DFT results

Ba4SiAs4 in P-43n
functional: r2SCAN+rVV10
volume: 32.9 Å3/atom
measured: volume 32.73 Å³/atom (diffraction)

Sr3Al2N4 in Pnna
functional: DFT-r2SCAN
volume: 15.7 Å3/atom

ferroelectric lead bismuth niobate
functional: DFT-r2SCAN
volume: 14.1 Å3/atom
measured: volume 13.79 Å³/atom (diffraction)

sulphur tetrafluoride in P212121
functional: r2SCAN+rVV10
volume: 13.9 Å3/atom

Al4CON2 in I-42m
functional: DFT-r2SCAN
volume: 10.8 Å3/atom

HgF2 in Fm-3m
functional: DFT-r2SCAN
volume: 14.2 Å3/atom
measured: volume 14.17 Å³/atom (diffraction)

NaCa26O27 in Fm-3m
functional: r2SCAN0
volume: 13.6 Å3/atom

Nd2SiS in Cmcm
functional: r2SCAN+rVV10
volume: 23.9 Å3/atom

CaIn2O4 in Fd-3m
functional: DFT-HSE06
volume: 14.2 Å3/atom

antiperovskite Sc3InN in Pm-3m
functional: DFT-PBEsol
volume: 17.2 Å3/atom
measured: volume 17.60 Å³/atom (diffraction)

CrZr24W7N48 in Cm
functional: DFT-r2SCAN
volume: 12.4 Å3/atom

V5Te4 in C2/m, NSP calculation
functional: r2SCAN+rVV10
volume: 20.3 Å3/atom